First-principles data

| compound | space group | case | theory | remark | result | expt. |
|---|---|---|---|---|---|---|
| monoclinic ordered Hg0.5Zn0.5Se0.25S0.75 | C2, monoclinic | - | HSE06 hybrid DFT | - | calculated bandgap 1.41 eV | - |
| monoclinic AlSBr | C2/m, monoclinic | - | BEEF-vdW | - | lowest optical phonon frequency at Γ (imaginary shown as negative) 34.52 cm^-1 | - |
| orthorhombic Au2Si | Cmc21, orthorhombic | - | HSE06 hybrid DFT | - | DOS within ~0.2 eV of EF 0.091 states/eV per atom; energy relative to the Fm-3m phase -37.70 meV/atom | - |
| ZrPdCuSn | F-43m | - | HSE06 hybrid DFT | - | DOS within ~0.2 eV of EF 0.298 states/eV per atom; average electron speed at the Fermi level 7.724 10⁵ m/s; isotropic shear modulus μ (Hill approximation) 37.98 GPa; Young's modulus (Voigt–Reuss–Hill average) 104.6 GPa; elastic constant C11 161.7 GPa; elastic constant C12 131.2 GPa | - |
| rhombohedral cesium niobate (CsNbO3) | R3m, rhombohedral | same cell size and shape as TlNbO3 | HSE12 | - | lowest optical phonon frequency at Γ (imaginary shown as negative) 176.4 cm^-1 | - |
| antifluorite lithium oxide | - | (110) biaxial strain, ε = +2.4% | DFT (PBEsol) | without LO-TO splitting | ω_max(Γ) 526 cm^-1 | unstrained Li2O (antifluorite, Fm-3m): highest zone-centre phonon = 520 cm⁻¹ (powder, Raman spectroscopy) |
| LaYGa2 | P4/mmm | - | HSE06 hybrid DFT | - | lowest optical phonon frequency at Γ (imaginary shown as negative) 79.99 cm^-1 | - |
| trigonal ZrTi2Se6 | P-3m1, trigonal | uniaxial strain ε = -2.4% along [1-100] | rVV10 | - | average volume per atom 23.3 A^3/atom | - |